compound  symmetry  system  experiment  theory  result
CuAl3Si2O9  Cm, #8  -  -  rev-vdW-DF2  calculated least direct gap 2.32 eV
KPtSn  Pnma, #62  -  -  DFT-r2SCAN  net magnetic moment 0.0 μB per atom
CeMgZr3N6  R3m  (10-11) surface  -  DFT-r2SCAN  surface energy 1.5 J/m²
Li2SrGeS4  I-42m, #121  -  volume 20.73 Å³/atom (293 K, diffraction)  DFT-r2SCAN  volume 21 Å³ per atom
magnesium hexafluorostannate  R-3, #148  -  -  DD-r2SCANH with spin-orbit coupling  calculated band gap 12.0 eV
Zr2Co2Ga3Al7  Pmm2  -  -  DFT-r2SCAN  net magnetic moment 0.0 μB per atom
TlIn7N8  P3m1, #156  -  -  r2SCAN+rVV10  calculated band gap 0.0 eV
MnNi12Ga2Sb  I4/mmm  interstitial H  -  DFT-r2SCAN  binding energy of one added H atom 0.21 eV; volume that one added H atom takes up 1.5 Å³; change of the cell's net moment with one H atom added -0.95 μB; net moment lost on adding one H atom 0.95 μB
RbSr2IO6  R-3, #148  -  -  DFT-HSE06  calculated least direct gap 4.92 eV; calculated band gap with spin-orbit coupling 4.56 eV
MgV2Si4O10(OH)F  P-1, #2  -  -  r2SCAN+U  net magnetic moment 0.0 μB per atom
HfNiP  Pnma, #62  (210)-oriented surface  -  DFT-r2SCAN  adsorption energy of whole CH4 in r2SCAN -0.32 eV
Li3Ti3Ta5Ir8Si8  R3m, #160  -  -  an optimally tuned hybrid (PBE-based)  tuned share of exact exchange at short range 8.7 %; spread of the Wannier function that it's tuned on 2.59 Å²
LuHf2Pt3Sn2Bi  C2221, #20  (010)-oriented surface  -  DFT-r2SCAN  surface energy 1.6 J/m²
AlGeTaO6  P42nm, #102  F_i defect  -  the study of a defect (r2SCAN, against HSE06's band edges)  defect's formation energy in mid-gap, under the growth that favours it 4.08 eV; mid-gap cost of interstitial F from its element 1.01 eV
Ir9HgSn8Sb2  P-3m1, #164  -  -  DFT-r2SCAN  density 12.79 g/cm³; energy above competing phases 80 meV/atom; cohesive energy 4.97 eV/atom; states at Fermi level 0.47 per eV per atom
MoGeSi  Cmcm, #63  -  -  DFT-r2SCAN  volume 14 Å³ per atom
ZnGaZrN3  P63mc, #186  -  -  DFT-HSE06  calculated least direct gap 3.35 eV; calculated band gap with spin-orbit coupling 2.85 eV; density 6.20 g/cm³; energy above competing phases 19 meV/atom
OsBeSi  I4mm  interstitial H  -  DFT-r2SCAN  binding energy of one added H atom -1.51 eV; volume that one added H atom takes up 3.0 Å³; change of the cell's net moment with one H atom added 0.00 μB
Sc2Ta3N7  C2/m, #12  -  -  DFT-r2SCAN  net magnetic moment 0.0 μB per atom
ZnBeO2  P41212, #92  -  -  DFT-r2SCAN  volume 9 Å³ per atom
rhombohedral dibismuth tritelluride  -  -  volume 33.87 Å³/atom (diffraction)  r2SCAN+D4  volume 35 Å³ per atom
Li2Mg5Ga4Te12  P1  -  -  DFT-HSE06  calculated band gap 2.3 eV
ScSiTe  P4/nmm  -  -  DFT-r2SCAN  formation energy -0.8 eV per atom
Sr3PbSe4  Pm-3m, #221  (310)-oriented surface  -  r2SCAN+rVV10  surface energy 0.6 J/m²